Calculated properties

Experimentally, MgO (Fm-3m) has a highest zone-centre phonon of 396 cm⁻¹ (rocksalt, single crystal, 300 K, infrared spectroscopic ellipsometry). Within PBEsol, MgO (Fm-3m) (remark: without LO-TO splitting) is found to have a highest optical phonon frequency at Γ of 393 cm^-1.